First-principles data

[DFT-HSE06] stannite-type copper zinc germanium sulfide, Pt substitutional on Zn (PtZn), site fraction 1/4: theoretical max. energy gap near EF = 0.943 eV, theoretical E_gap (HOMO-LUMO) = 0.000 eV; vs experiment: undoped Cu2ZnGeS4 (stannite, I-42m): band gap = 2.25 eV (300 K, direct)
[DFT-r2SCAN] In₂GaAl₃Sb₆ (Pmm2), Zn substitutional on Al (ZnAl) (site 1 of 2), site fraction 1/6: theoretical max. energy gap near EF = 0.794 eV, theoretical E_gap (HOMO-LUMO) = 0.000 eV
[revPBE0] Rb₂CuF₅ (P4/mmm), Cl substitutional on F (ClF) (5-fold site), site fraction 1/20: theoretical max. energy gap near EF = 3.367 eV, theoretical E_gap (HOMO-LUMO) = 3.093 eV, total spin magnetic moment of the cell = 4 Bohr magnetons, maximum site-projected spin moment = 1.201 Bohr magnetons
[DFT-HSE06] CdZn₂S₃ (Imm2): theoretical max. energy gap near EF = 2.767 eV, theoretical E_gap (HOMO-LUMO) = 2.767 eV
[DFT-HSE06] NiSe₂V₂O₁₀ (P1̄): theoretical max. energy gap near EF = 2.708 eV, theoretical E_gap (HOMO-LUMO) = 2.708 eV, maximum site-projected spin moment = 1.719 Bohr magnetons
[GW (G0W0@r2SCAN)] BeZnSe₂ (Pmc2₁): theoretical max. energy gap near EF = 3.708 eV, theoretical E_gap (HOMO-LUMO) = 3.708 eV
[DFT-HSE06] 15R-SiC (R3m), Se substituting for Si (site 3 of 5), 1 in 35: theoretical max. energy gap near EF = 2.036 eV, theoretical E_gap (HOMO-LUMO) = 0.297 eV; vs experiment: undoped SiC (15R, R3m): band gap = 3.0 eV (indirect)
[TASK] KNa₂AsS₄ (I4̄2m), neutral vacancy on the As sublattice (VAs), 32-atom supercell: theoretical max. energy gap near EF = 1.086 eV, theoretical E_gap (HOMO-LUMO) = 0.000 eV
[r2SCAN+rVV10] LSO (P2₁/c), Li substitutional on Si (LiSi), site fraction 1/4: theoretical max. energy gap near EF = 3.570 eV, theoretical E_gap (HOMO-LUMO) = 0.781 eV; vs experiment: undoped Lu2SiO5 (C2/c): optical gap = 6.6 eV (8 K)
[HSE06+D3(BJ)] VO3 (C2/m), N substituting for O (site 4 of 6), 1 in 24 (remark: doubtful): theoretical max. energy gap near EF = 1.112 eV
[DFT-HSE06] Ba₃Sr₄O₇ (Immm), S substitutional on O (SO) (site 4 of 4), site fraction 1/14: theoretical max. energy gap near EF = 3.692 eV, theoretical E_gap (HOMO-LUMO) = 3.692 eV
[DFT-HSE06] Cd₆S₅Se (P2/m): theoretical max. energy gap near EF = 0.844 eV, theoretical E_gap (HOMO-LUMO) = 0.844 eV
[B3LYP] NaMnO4 (P21/c), neutral Na vacancy, 24-atom cell (remark: doubtful): theoretical max. energy gap near EF = 1.655 eV
[DFT-HSE06] strontium tellurate (I4₁/a): theoretical max. energy gap near EF = 4.293 eV, theoretical E_gap (HOMO-LUMO) = 4.293 eV
[DD-RSH-CAM] Na2NiCrF7 (Imma), neutral F vacancy (next to 1 Cr and 1 Ni), 44-atom cell (remark: not the ground state): theoretical max. energy gap near EF = 5.709 eV, theoretical E_gap (HOMO-LUMO) = 5.709 eV, total spin magnetic moment of the cell = 19 Bohr magnetons, maximum site-projected spin moment = 3.014 Bohr magnetons
[DD-r2SCANH] SrCa₂TeO₆ (R3̄): theoretical max. energy gap near EF = 6.927 eV, theoretical E_gap (HOMO-LUMO) = 6.927 eV